Simulation summary

hexagonal Bi2Tl in P6/mmm, #191; PBE; a 5.739 angstrom; unit-cell edge length c 3.439 angstrom [observed: a = 5.68, c = 3.37 Å (hexagonal AlB2-type, powder XRD)]